Computed values

ordered Ga0.25Al0.75N in #160, at 4 GPa; evGW0@PBEsol; calculated energy gap: 4.25 eV; vs lab value: Ga0.25Al0.75N (alloy, wurtzite, P63mc): band gap 5.25 eV (film, 300 K, deep-UV photoluminescence)
Al2S2Te in #109; r²SCAN (remark: doubtful: two programs disagree under PBEsol); average volume per atom: 25.8 A^3/atom
NiWSe4 in P2/c; r²SCAN; wavenumber of the lowest-lying optical phonon at the Brillouin zone centre (negative if imaginary): -64.10 1/cm
Hg2Cu3S3Te2 in #160; r²SCAN; average volume per atom: 23.0 A^3/atom